Simulation summary

MgIn2SeS3 (C2/m)
functional: HSE06 hybrid DFT
calculated smallest valence-to-conduction band separation at the same k-point: 1.63 eV

Ca3Sb2Br6 (R-3m)
functional: HSE06 hybrid DFT
calculated smallest valence-to-conduction band separation at the same k-point: 2.17 eV
calculated electronic band gap Eg with SOC included: 1.77 eV

Sc2Al2C3 (R-3m)
functional: HSE06 hybrid DFT
calculated smallest valence-to-conduction band separation at the same k-point: 1.35 eV

lithium scandate (P6_3/mmc)
functional: HSE06 hybrid DFT
calculated smallest valence-to-conduction band separation at the same k-point: 5.34 eV
ρ: 2.81 g/cm^3
formation energy with respect to competing phases: 157 meV atom⁻¹

Cd3(SH)S2Cl (P2_1/m)
functional: HSE06 hybrid DFT
calculated smallest valence-to-conduction band separation at the same k-point: 2.77 eV
calculated electronic band gap Eg with SOC included: 2.75 eV

ScCrV3MoO9 (P-3)
functional: HSE06 hybrid DFT
calculated smallest valence-to-conduction band separation at the same k-point: 2.13 eV
ρ: 5.18 g/cm^3
formation energy with respect to competing phases: 39 meV atom⁻¹

CsRbAl2Te4 (C2/c)
functional: HSE06 hybrid DFT
calculated smallest valence-to-conduction band separation at the same k-point: 2.83 eV
calculated electronic band gap Eg with SOC included: 2.78 eV

MgNb2O4 (Cc)
functional: r2SCAN meta-GGA
calculated smallest valence-to-conduction band separation at the same k-point: 1.80 eV

double perovskite Sr2CdTeO6
functional: HSE06 hybrid DFT
calculated smallest valence-to-conduction band separation at the same k-point: 3.58 eV
calculated electronic band gap Eg with SOC included: 3.53 eV
measured: band gap 3.8 eV (powder, diffuse reflectance)

strontium selenogallate (Cccm)
functional: HSE06 hybrid DFT
calculated smallest valence-to-conduction band separation at the same k-point: 2.88 eV
calculated electronic band gap Eg with SOC included: 2.73 eV

Li31Zr16N31 (Cm)
functional: HSE06 hybrid DFT
calculated smallest valence-to-conduction band separation at the same k-point: 1.37 eV
calculated electronic band gap Eg with SOC included: 1.30 eV

ZrTiFeNiSb2 (I2_12_12_1)
functional: HSE06 hybrid DFT
calculated smallest valence-to-conduction band separation at the same k-point: 1.46 eV
calculated electronic band gap Eg with SOC included: 0.95 eV

CuPS (Pbcn)
functional: HSE06 hybrid DFT
calculated smallest valence-to-conduction band separation at the same k-point: 1.45 eV

Y2HfO5 (Pnma)
functional: HSE06 hybrid DFT
calculated smallest valence-to-conduction band separation at the same k-point: 5.29 eV
calculated electronic band gap Eg with SOC included: 5.29 eV

WSi2N4 (P6_3/mmc)
functional: HSE06 hybrid DFT
calculated smallest valence-to-conduction band separation at the same k-point: 3.01 eV
calculated electronic band gap Eg with SOC included: 2.60 eV

CaReO4 (I41/a)
functional: r2SCAN meta-GGA
calculated smallest valence-to-conduction band separation at the same k-point: 0.93 eV